DFT results

fluorite-type PtAl2 in Fm-3m / PBEsol / average volume per atom 17.1 A^3/atom; vs experimental value: volume = 17.20 Å³/atom (diffraction)